Calculations on Ge₂SbScTe₅ (#156) with r²SCAN0 yield a computed energy gap of 1.2 eV.
With HSE06, we obtain for Cu2GeSe3 (Cc) (+1% uniaxial strain along [100], other dimensions held) a computed minimum vertical band gap of 0.390 eV. In experiments on unstrained Cu2GeSe3 (Cc), the band gap is 0.81 eV (300 K, optical absorption edge).